First-principles data

With r²SCAN, we obtain for ScBeZnMgNaSe₅ [R3m] a bulk modulus of 53 GPa.
Calculations on W₈AlY₇O₃₂ [Fmm2] with r2SCAN+U yield a bulk modulus of 156 GPa.
Calculations on GaKH₃ [P2₁/c] with r²SCAN yield a bulk modulus of 14 GPa.
Calculations on ScY₂S₄ [I4/mmm] with r²SCAN yield a bulk modulus of 82 GPa.
With PBEsol, we obtain for BaLa4Al3Si7 [P-6m2] a bulk modulus of 75 GPa.
Calculations on GeNb₂Mo₄S₁₂ [Pnnm] with r²SCAN yield a bulk modulus of 56 GPa.
With r2SCAN+U, we obtain for NiRaP₂O₇ [P2₁/c] a bulk modulus of 62 GPa.
With r²SCAN, we obtain for CoWTe4 [Pmn21] a bulk modulus of 27 GPa.
With r²SCAN, we obtain for BiPb₆La [Fm3̄m] a bulk modulus of 47 GPa.
Calculations on HoPt3 [Pm-3m] with r²SCAN yield a bulk modulus of 194 GPa.
Calculations on Ni₃Sc [P4̄m2] with r²SCAN yield a bulk modulus of 164 GPa.
With r2SCAN+rVV10, we obtain for delafossite AlCuO₂ [R3̄m] a bulk modulus of 192 GPa. In the lab, it shows a bulk modulus of 200 GPa (high-pressure X-ray diffraction).
Calculations on Sn₁₁Co₆Ni₂Bi₂Te₁₁ [P1̄] with r²SCAN yield a bulk modulus of 76 GPa.
With r²SCAN, we obtain for TiHf₂N [Immm] a bulk modulus of 166 GPa.
With r²SCAN, we obtain for ZnCu₄Y₄Ca [P4/m] a bulk modulus of 64 GPa.
With r²SCAN, we obtain for Cu₂SrSi₂ [I4/mmm] a bulk modulus of 92 GPa.